Simulation summary

Q: What does MACE-MPA-0 (machine-learned potential) give for MnPd2Ga in I4/mmm?
A: The V/N is 14.9 Å3/atom.

Q: What does SOGGA give for AlIn6AsP2Sb4 in No. 8?
A: The V/N is 29.5 Å3/atom.

Task: estimate the AM05 result for NiPtRhFe in No. 47.
Answer: V/N 12.7 Å3/atom

Task: estimate the HSE06 result for Na2CsAsO4 in No. 121.
Answer: V/N 17.0 Å3/atom

Task: estimate the PBEsol result for Lu2TeS in No. 194.
Answer: V/N 22.0 Å3/atom

Task: estimate the r2SCAN result for KPbTa2O6 in Fm-3m (+1% uniaxial strain along [110]).
Answer: V/N 13.1 Å3/atom

Task: estimate the Stillinger-Weber (force field) result for Hg8S6TeSe in No. 6.
Answer: V/N 26.4 Å3/atom

Q: What does HISS give for Zn5Sr in No. 216?
A: The V/N is 19.4 Å3/atom.
Measurements on Zn5Sr (Pnma) find a volume of 19.59 Å³/atom (diffraction).

Q: What does LDA give for Tl4RhLaSi2 in No. 123?
A: The V/N is 22.5 Å3/atom.

Q: What does PET-OMat-S (machine-learned potential) give for Co4MnTe6 in No. 148 (remark: not the ground state)?
A: The V/N is 19.7 Å3/atom.

Q: What does BLYP give for MgAl2GeO6 in R-3?
A: The V/N is 10.6 Å3/atom.

Task: estimate the r2SCAN result for B-type Sc2O3 in C2/m (at 1.5 GPa).
Answer: V/N 11.0 Å3/atom
In the lab, Sc2O3 (Ia-3) at ambient pressure shows a volume of 11.80 Å³/atom (diffraction).

Q: What does MACE-MPA-0 (machine-learned potential) give for GaAgSe2 in No. 72 (remark: doubtful: it relaxed to a cell whose proportions differ from the given one's by over 8%)?
A: The V/N is 27.1 Å3/atom.
In the lab, GaAgSe2 (I-42d) shows a volume of 24.26 Å³/atom (diffraction).

Q: What does r²SCAN+D3(BJ) give for Ga3In5Se7S in No. 156 ((0001) in-plane biaxial strain of +0.8%)?
A: The V/N is 27.5 Å3/atom.

Q: What does HSE06 give for Cd3Pt3Sc2Zr in No. 38?
A: The V/N is 19.3 Å3/atom.

Task: estimate the PBEsol result for Li3ClI2 in Imm2.
Answer: V/N 27.4 Å3/atom

Task: estimate the r2SCAN result for FeHf5 in No. 12 (under uniaxial strain of +1% in the [001] direction).
Answer: V/N 20.0 Å3/atom

Task: estimate the r2SCAN result for beta-Bi2O3 ((001) in-plane biaxial strain of +0.5%).
Answer: V/N 17.5 Å3/atom
In the lab, unstrained Bi2O3 (P-421c) shows a volume of 16.91 Å³/atom (diffraction).

Q: What does BEEF-vdW give for YSc3BN5 in Imm2?
A: The V/N is 11.9 Å3/atom.

Task: estimate the PBEsol result for InBa2P2 in No. 36.
Answer: V/N 30.7 Å3/atom

Task: estimate the LDA result for C2H4Sb4 in No. 9.
Answer: V/N 18.8 Å3/atom

Q: What does PET-OMAD-S (machine-learned potential) give for TiPt in No. 198?
A: The V/N is 15.6 Å3/atom.
Experiment gives TiPt (Pm-3m) a volume of 16.26 Å³/atom (diffraction).

Task: estimate the PBEsol result for In2KRbP2O in No. 107.
Answer: V/N 23.7 Å3/atom

Task: estimate the r²SCAN+rVV10 result for Sn3MoSe8 in No. 156.
Answer: V/N 25.0 Å3/atom